ordered Mg0.25Zn0.75O(11-20) slab in R3m, film thickness 6.4 Å by PBE+D3(BJ) => calculated electronic band gap 1.70 eV [experiment: Mg0.25Zn0.75O (alloy, P63mc): band gap = 3.83 eV (film, optical absorption)]